Computed values

According to PBEsol, a thin film exposing the (110) face of Pd2InAl (around 9 Å in thickness) has a lattice constant a of 4.319 Å, a lattice constant b of 6.696 Å, a mean distance to the nearest neighbour of 2.602 Å and a height between the outermost atoms of 6.845 Å. According to LDA, MgSc3Au2 (space group Pmc2_1) has a density of states within about 0.4 eV of the Fermi level of 0.746 states/eV per atom. At the HSE06 level, Hg2Zn7CdS4Se6 (space group Cm) (remark: doubtful: it includes the strain energy of another functional's geometry) shows an energy of mixing from HgZn4S2Se3 and HgCd4S2Se3 in the R3m structure of 6.465 meV/atom. At the PET-OMAD-S (machine-learned potential) level, Pd8In (space group I4/mmm) shows a bulk modulus of 182 GPa. According to r2SCAN, N incorporated on the O sublattice (N_O) (site 1 of 2) in LiGaMn2O6 (space group R3) (8.33% N-doped) (remark: doubtful) has a net spin moment of the cell of 11 μB and a largest spin moment on one atom of 2.675 μB. At the r²SCAN+SOC level, Ba2Ag2Cu2Se3S (space group Cm) shows a hole mass (harmonic mean over directions) of 0.624 m_e. According to r2SCAN, Ge incorporated on the Al sublattice (Ge_Al) (next to 6 Al, 4 Cu and 4 Rh) in RhCu2Al3 (space group P4/mmm) (1 of 12 replaced) has a density of states within about 0.4 eV of the Fermi level of 0.327 states/eV per atom. According to PBEsol+U, α-copper indium diselenide has a calculated widest gap near the Fermi level of 0.202 eV and a calculated gap between filled and empty levels of 0.202 eV. When it is measured, the band gap is 1.0 eV (chalcopyrite, direct). At the vdW-DF3-opt2 level, Mg substituting for In (site 1 of 2) in Sc12TiIn3 (space group P4/mmm) (1 in 6) (remark: doubtful: it includes the strain energy of another functional's geometry) shows a substitution energy of 1.31 eV. At the vdW-DF3-opt2 level, the (110) surface of V4Pt5Au (space group P4/mmm) (t_film = 7.6 Å) (remark: doubtful: it includes the strain energy of another functional's geometry) shows a surface energy of 2.68 J/m2. At the HSE12s+SOC level, the (0001) surface of YbAl2Ge2 (space group P-3m1) (t_film = 6.7 Å) shows an ionization potential of 4.51 eV. At the AM05 level, the (110) surface of Sc2PdAg (space group Fm-3m) (t_film = 9.4 Å) shows a density of states within about 0.2 eV of the Fermi level of 0.875 states/eV per atom. At the r2SCAN level, the (110) surface of K2LaO6At (space group Fm-3m) (9.2 Å film) shows an ionization potential of 5.76 eV. At the rVV10 level, the (100) surface of Cd2ZnSeTe2 (space group I-4m2) (t_film = 11.0 Å) (remark: doubtful: it includes the strain energy of another functional's geometry) shows a surface energy of 0.41 J/m2. According to r2SCAN, La2Rh4CuSn3 (space group P-4m2) has a density of states within about 0.4 eV of the Fermi level of 0.574 states/eV per atom. According to PBEsol, Nd2BiSb3O8I2 (space group I4mm) has a formation energy of -2.00 eV/atom. According to HSE06, YRhPtSi2 (space group Cmme) has a density of states within about 0.4 eV of the Fermi level of 0.259 states/eV per atom. At the HSE06 level, MgSc2In (space group Fm-3m) shows a density of states within about 0.4 eV of the Fermi level of 0.577 states/eV per atom. At the PBEsol level, neutral Zr on the In site (Zr_In) in ZrIn2Ga (space group I4/mmm) (36-site supercell) shows a density of states within about 0.4 eV of the Fermi level of 0.377 states/eV per atom. According to r2SCAN, Ti incorporated on the Al sublattice (Ti_Al) in chalcopyrite silver aluminum telluride (10% Ti-doped) has a calculated widest gap near the Fermi level of 0.737 eV and a calculated gap between filled and empty levels of 0.737 eV. In experiments on undoped AgAlTe2 (I-42d), the band gap is 2.35 eV. At the N12 level, Bi incorporated on the Sn sublattice (Bi_Sn) in Zr6IrSn2 (space group P-62m) (1 of 6 replaced) (remark: doubtful: it includes the strain energy of another functional's geometry) shows a substitution energy of 0.50 eV. According to HSE06, Mn substituting for Ge (site 1 of 2) in Ge (space group P43212) (1 in 48) (remark: doubtful: it includes the strain energy of another functional's geometry) has a substitution energy of 1.51 eV. At the PBEsol level, the (001) surface of Ni2B (dinickel boride) (space group Pnma) (t_film = 6.2 Å) shows a surface energy of 2.50 J/m2. At the r2SCAN level, the (10-10) surface of Hf3Co2Zn3 (space group P-62m) (t_film = 11.6 Å) shows a work function of 3.86 eV. At the HSE06 level, a 2D sheet of Ta3Mo3S5NSe6 (short dopant–dopant distance) (remark: doubtful: the cells may differ in a second way, such as a distortion that only some of them made, so their differences needn't come from the stated change) shows a density of states within about 0.4 eV of the Fermi level of 0.208 states/eV per atom. According to HSE12s, a neutral Au-site vacancy (V_Au) in Mg2AuAg (space group P4/mmm) (32-site supercell) has a density of states within about 0.4 eV of the Fermi level of 0.248 states/eV per atom. According to M06-SX, Cd3HgZn6S10 (space group Pm) has a calculated band gap of 2.39 eV. At the PBEsol+DMFT level, Na8Mo2N4SO3 (space group P1) shows a largest lasting moment of a d shell in the paramagnet of 0.083 μB and a largest instantaneous moment of a d shell of 1.669 μB. At the r²SCAN+D3(BJ)-ATM level, P incorporated on the C sublattice (P_C) in Ti2C (dititanium carbide) (space group Fd-3m) (12.5% P-doped) shows a density of states within about 0.4 eV of the Fermi level of 0.577 states/eV per atom. At the PBEsol level, the (101) surface of BaMgPF (space group P4/nmm) (t_film = 7.8 Å) shows an electron affinity of 2.97 eV. At the r²SCAN+D3(BJ) level, the (110) surface of C54 titanium disilicide (space group Fddd) (t_film = 6.2 Å) shows a work function of 4.89 eV. Measurements on TiSi2 (Fddd) find a work function of 3.95 eV. At the mBEEF level, a neutral Nb-on-Al antisite (next to 8 Al, 2 Mo, 1 Nb and 1 Ti) in TiNbMo2Al12 (space group I4/mmm) (32-atom cell) shows a density of states within about 0.4 eV of the Fermi level of 0.366 states/eV per atom.